CeIr₂ [#227] | revTPSS | V/N: 17.8 Å³/atom
α-As₂Te₃ [#12] | OFR2 | calculated lowest direct bandgap: 0.58 eV; vs observed: band gap 1.0 eV (298 K)
Zn₂P₂S₆ [#12] | vdW-DF2 | E_form: -0.42 eV/atom
MoSi2-type OsAl₂ | RPBE | unit-cell edge length a: 3.199 angstrom | c: 8.387 angstrom; vs observed: a = 3.162, c = 8.302 Å (MoSi2 type)
double perovskite Sr₂YbNbO₆ | r2SCAN0 | spin moment per Yb atom: 0.99 μB
rock-salt CrN [#225] | vdW-DF3-opt2 | polycrystalline shear modulus G: 154 GPa | E (polycrystalline average): 386 GPa | aggregate Poisson's ratio: 0.258; vs observed: Young's modulus 400 GPa (B1-NaCl); CrN (Fm-3m): Poisson's ratio 0.22 (film)
ZrI₃ [#59] | BEEF-vdW | unit-cell edge length a: 6.735 angstrom | b-axis length: 13.507 angstrom | c: 7.813 angstrom; vs observed: a = 6.679, b = 12.594, c = 7.292 Å (293 K, diffraction, on the paper's own axes)
MoBr₃ [#59] | HSE06+D3 | E_form: -0.72 eV/atom; vs observed: MoBr3 (phase not stated): formation enthalpy -284 kJ/mol (298 K)
Na₂Ga₂GeS₆ [#43] | r²SCAN | calculated E_g: 3.23 eV; vs observed: band gap 3.29 eV (orthorhombic)
perovskite YTiO3 [Pnma] | r²SCAN | unit-cell edge length a: 5.708 angstrom | b-axis length: 7.597 angstrom | c: 5.305 angstrom; vs observed: a = 5.672 Å (295 K, X-ray diffraction, on the paper's own axes)
BaZnOS [#63], at the r²SCAN equilibrium geometry | LC-ωPBE | calculated E_g: 8.36 eV; vs observed: band gap 3.9 eV (powder, diffuse reflectance)
chlorargyrite (AgCl) | revPBE | low-frequency dielectric constant: 21.9; vs observed: static permittivity 11.1
CoGa2O4 [Imma] | BEEF-vdW | V/N: 10.8 Å³/atom
h-YInO₃ | PBEsol | V/N: 13.9 Å³/atom; vs observed: volume 13.86 Å³/atom (diffraction)
K₃Cr₂P₃S₁₂ [#14] | r2SCAN+D4 | V/N: 26.0 Å³/atom; vs observed: volume 26.15 Å³/atom (diffraction)
bixbyite In2O3 [Ia-3] | PET-MAD (a learned potential that was trained on r2SCAN), at its own relaxed structure and not DFT's | V/N: 13.1 Å³/atom; vs observed: volume 12.94 Å³/atom (diffraction)